DFT results

When FeO₈P₂Rb₃ (C2/m, no. 12) is calculated with r2SCAN+U, the mean atomic volume is 15 Å^3/atom. When InScTi (Cmcm, no. 63) is calculated with DFT-r2SCAN, the mean atomic volume is 21 Å^3/atom. When N₅NpTa₂ (Cmcm, no. 63) is calculated with DFT-r2SCAN, the mean atomic volume is 14 Å^3/atom. When Co₃NiP₄ (Pm, no. 6) is calculated with DFT-r2SCAN, the mean atomic volume is 11 Å^3/atom. When UVN2 (Pnma) is measured, the volume is 11.57 Å³/atom (diffraction). We ran DFT-r2SCAN on UVN2 (Pnma) and found that its mean atomic volume is 12 Å^3/atom. When Ca8In2Bi (Immm) is calculated with DFT-r2SCAN, the mean atomic volume is 33 Å^3/atom. We ran r2SCAN+rVV10 on CaCl₆K₂Tl (P2₁/c, no. 14) and found that its mean atomic volume is 29 Å^3/atom. When Al₃PtSc₂ (P6₃/mmc, no. 194) is calculated with DFT-r2SCAN, the mean atomic volume is 17 Å^3/atom. We ran r2SCAN+rVV10 on BaCl₆MgSr (P3̄1c, no. 163) and found that its mean atomic volume is 30 Å^3/atom. We ran r2SCAN+rVV10 on C₁₄H₁₇NO₂ (P2₁, no. 4) and found that its mean atomic volume is 8 Å^3/atom. We ran DFT-r2SCAN on O₆PbPdTe (P3̄1c, no. 163) and found that its mean atomic volume is 14 Å^3/atom. When K2Pd3NpS6 (Fmmm) is calculated with DFT-r2SCAN, the mean atomic volume is 24 Å^3/atom. When CsGeI₄Rb (I4mm, no. 107) is calculated with r2SCAN+rVV10, the mean atomic volume is 45 Å^3/atom. In the lab, Ni5P3Si2 (Pbca) shows a volume of 12.50 Å³/atom (diffraction). When Ni₅P₃Si₂ (Pbca, no. 61) is calculated with DFT-r2SCAN, the mean atomic volume is 12 Å^3/atom. When H₂Na₂Te (C2/c, no. 15) is calculated with DFT-r2SCAN, the mean atomic volume is 20 Å^3/atom. When Mg₈RhSn₂ (Immm, no. 71) is calculated with DFT-r2SCAN, the mean atomic volume is 21 Å^3/atom.